Formula	Space group	Case	Method	Remark	Result	observed
rhombohedral Sn2InAuLi4	R-3m	-	DFT-PBEsol	-	density of states N(E) averaged over approximately EF ± 0.2 eV 0.291 states/eV per atom	-
monoclinic SrBaSi4	P2/m	-	rSCAN	-	density of states N(E) averaged over approximately EF ± 0.2 eV 0.234 states/eV per atom	-
hexagonal WC (tungsten carbide)	P-6m2	on the lattice of NbC	TPSS	-	density of states N(E) averaged over approximately EF ± 0.2 eV 0.167 states/eV per atom; ⟨vF⟩ 4.639 10⁵ m/s	-
fcc platinum	-	-	AM05	-	density of states N(E) averaged over approximately EF ± 0.2 eV 1.772 states/eV per atom; ⟨vF⟩ 4.339 10⁵ m/s; polycrystalline shear modulus in the Voigt-Reuss-Hill approximation 69.38 GPa; aggregate Young's modulus Y (VRH) 192.9 GPa; elastic modulus C11 363.9 GPa; elastic modulus C12 256.2 GPa	shear modulus 60.8 GPa (fcc (A1)), Young's modulus 166 GPa (fcc), C11 346 GPa (single crystal), C12 251 GPa (fcc)
hexagonal ReBaO3	P63mc	+2% biaxial strain in the (0001) plane	DFT-PBE	-	density of states N(E) averaged over approximately EF ± 0.2 eV 0.489 states/eV per atom	-
hexagonal WTa4N5	P-6m2	-	DFT-PBE	-	density of states N(E) averaged over approximately EF ± 0.2 eV 0.237 states/eV per atom	-
tetragonal CoSr2TeO6	I4/m	-	DFT-PBEsol	-	density of states N(E) averaged over approximately EF ± 0.2 eV 0.581 states/eV per atom; spin polarization P close to the Fermi level -99.81 %; largest atomic spin magnetic moment 2.411 μ_B	CoSr2TeO6 (P21/c): ordered moment 2.15 μB (for Co, 2.9 K, neutron powder diffraction)
hexagonal SnSeTe	P63mc	-	DFT-PBEsol	-	density of states N(E) averaged over approximately EF ± 0.2 eV 0.590 states/eV per atom	-
cubic MgCu	Pm-3m	-	optB88-vdW	-	density of states N(E) averaged over approximately EF ± 0.2 eV 0.295 states/eV per atom; ⟨vF⟩ 11.84 10⁵ m/s	-
trigonal Pd2Co5Ni	P3m1	+3% biaxial strain in the (0001) plane, other dimensions held	DFT (LDA)	-	density of states N(E) averaged over approximately EF ± 0.2 eV 1.075 states/eV per atom; spin polarization P close to the Fermi level -56.95 %; largest atomic spin magnetic moment 1.724 μ_B; strain energy Es 34.32 meV atom⁻¹; mean biaxial stress (tension positive) 14.95 GPa	-
tetragonal NbW2GeSi5	I4mm	-	RPBE	-	density of states N(E) averaged over approximately EF ± 0.2 eV 0.214 states/eV per atom	-
orthorhombic Ge2SiC	Pmm2	-	revPBE	-	density of states N(E) averaged over approximately EF ± 0.2 eV 0.227 states/eV per atom; ⟨vF⟩ 9.182 10⁵ m/s	-
tetragonal Co2GeSi	P4/mmm	-	DFT-PBE	-	density of states N(E) averaged over approximately EF ± 0.2 eV 0.535 states/eV per atom; ⟨vF⟩ 3.914 10⁵ m/s; spin polarization P close to the Fermi level -5.74 %; largest atomic spin magnetic moment 0.434 μ_B	-
face-centered cubic aluminum	-	at 3 GPa	DFT (r2SCAN)	-	density of states N(E) averaged over approximately EF ± 0.2 eV 0.345 states/eV per atom; ⟨vF⟩ 15.29 10⁵ m/s; melting point 1277 K	Al (Fm-3m) at ambient pressure: melting point 658 °C, or 931 K (99.5% pure)
InAgSe	P4/mmm	at 15 GPa	PBEsol+D3(BJ)	-	density of states N(E) averaged over approximately EF ± 0.2 eV 0.341 states/eV per atom; ⟨vF⟩ 8.333 10⁵ m/s	-
Hf2Ti2CN3	R3m	+1% biaxial strain in the (0001) plane	AM05	-	density of states N(E) averaged over approximately EF ± 0.2 eV 0.372 states/eV per atom	-
hexagonal InZr2B	P63/mmc	+4.5% shear strain between [11-20] and [1-100]	DFT-PBEsol	-	density of states N(E) averaged over approximately EF ± 0.2 eV 0.734 states/eV per atom; strain energy Es 7.512 meV atom⁻¹; shear stress τ 2.643 GPa	-
monoclinic AlCu2Co	P2/m	-	DFT-PBEsol	-	density of states N(E) averaged over approximately EF ± 0.2 eV 0.574 states/eV per atom; ⟨vF⟩ 3.757 10⁵ m/s	-
monoclinic VMnSb2Br2	Pm	on the lattice of MnVAs2Br2	DFT (LDA)	-	density of states N(E) averaged over approximately EF ± 0.2 eV 0.665 states/eV per atom; spin polarization P close to the Fermi level -9.34 %; largest atomic spin magnetic moment 1.070 μ_B	-
trigonal MoHfCN	P3m1	-	DFT-PBE	-	density of states N(E) averaged over approximately EF ± 0.2 eV 0.348 states/eV per atom; ⟨vF⟩ 3.602 10⁵ m/s	-
orthorhombic NiPdPtCo	Cmmm	+1% uniaxial strain along [001]	DFT-PBE	-	density of states N(E) averaged over approximately EF ± 0.2 eV 1.270 states/eV per atom; spin polarization P close to the Fermi level -62.49 %; largest atomic spin magnetic moment 1.948 μ_B; strain energy Es 1.125 meV atom⁻¹; applied uniaxial stress (σ > 0 for tension) 2.486 GPa	-
AlB2-type NbB2	P6/mmm	+1.2% biaxial strain in the (0001) plane	optB88-vdW	-	density of states N(E) averaged over approximately EF ± 0.2 eV 0.354 states/eV per atom; ⟨vF⟩ 7.900 10⁵ m/s; strain energy Es 4.267 meV atom⁻¹; mean biaxial stress (tension positive) 6.042 GPa	-
hexagonal MoHfN2	P-6m2	at 15 GPa	AM05	-	density of states N(E) averaged over approximately EF ± 0.2 eV 0.277 states/eV per atom; ⟨vF⟩ 2.617 10⁵ m/s	-
cubic NiSi2 (nickel disilicide)	Fm-3m	+1.5% biaxial strain in the (001) plane, other dimensions held	DFT-PBE	-	density of states N(E) averaged over approximately EF ± 0.2 eV 0.308 states/eV per atom; ⟨vF⟩ 6.944 10⁵ m/s; strain energy Es 5.245 meV atom⁻¹; mean biaxial stress (tension positive) 4.099 GPa	-
rhombohedral Al2Li3	R-3m	on the lattice of Li3In2	DFT-PBE	-	density of states N(E) averaged over approximately EF ± 0.2 eV 0.230 states/eV per atom; directionally averaged bare plasma frequency 4.673 eV; intraband plasma frequency ωp (E ∥ ab) 4.783 eV; bare c-axis plasma frequency ωp,c 4.445 eV; mean ρ0 × λ over crystal directions 18.86 10⁻¹⁶ Ω m²; (ρλ)_ab 17.81 10⁻¹⁶ Ω m²	-
tetragonal Cu4CsAs3	P4/mmm	-	DFT-PBE	-	density of states N(E) averaged over approximately EF ± 0.2 eV 0.512 states/eV per atom	-
orthorhombic Ir2GeSi	Pmn21	-	DFT-PBEsol	-	density of states N(E) averaged over approximately EF ± 0.2 eV 0.469 states/eV per atom	-
hexagonal MoTiN2	P-6m2	at 4 GPa	r2SCAN+rVV10	-	density of states N(E) averaged over approximately EF ± 0.2 eV 0.544 states/eV per atom; ⟨vF⟩ 2.472 10⁵ m/s	-
PtCu3	Pm-3m	-	optB88-vdW	-	density of states N(E) averaged over approximately EF ± 0.2 eV 0.420 states/eV per atom	-
TaS2 (tantalum disulfide)	-	ultrathin sheet	DFT-PBE	-	density of states N(E) averaged over approximately EF ± 0.2 eV 0.512 states/eV per atom	-
B2 nickel monoaluminide	Pm-3m	-	LAK	-	density of states N(E) averaged over approximately EF ± 0.2 eV 0.430 states/eV per atom; ⟨vF⟩ 7.070 10⁵ m/s	-
orthorhombic WGeSi	Cmcm	+2% biaxial strain in the (010) plane, other dimensions held	DFT-PBE	doubtful	density of states N(E) averaged over approximately EF ± 0.2 eV 0.180 states/eV per atom	-